DFT results

| crystal | symmetry | system | functional | net magnetic moment μ [μ_B/atom] | expt. |
|---|---|---|---|---|---|
| Co₃Pd₂Pt₃ | P3m1, No. 156 | - | LDA | 0.9 | - |
| Ba3NiO4 | R-3c | +1% biaxial strain in the (0001) plane, other dimensions held | PBEsol | 0.2 | - |
| triiron boride | I4̄2m, No. 121 | ε_biax = +1.5% in the (001) plane | HISS | 2.0 | - |
| Ta3NbW2Co2 | Pmm2 | on the lattice of Ta3NbW2Ru2 | HSE12s | 0.3 | - |
| CoPtPdCu | P4mm, No. 99 | up-up-down spin configuration | AM05 | 0.2 | - |
| ilmenite nickel titanium oxide | - | uniaxial strain ε = +1% along [0001] | HSE06 | 0.4 | unstrained NiTiO3 (R-3): saturation moment per atom 0.446 μB (in a saturating field, 1.5 K, pulsed-field magnetisation) |
| cobalt(II) pyrophosphate | P2₁/c, No. 14 | - | ωB97X | 0.5 | - |
| Mn₂V₂Se₃S₃ | Pm, No. 6 | - | r²SCAN | 1.2 | - |
| Pd2CoNi4 | Imm2 | - | PBEsol | 0.7 | - |
| Sc2Co3Al | P63/mmc | on the lattice of Sc2Co3In | r²SCAN | 0.7 | - |
| Fe6InGa3Al2 | Cm | - | PBEsol+SOC | 0.8 | - |
| Lu3Co2Zn | P4/mmm | - | r²SCAN | 0.1 | - |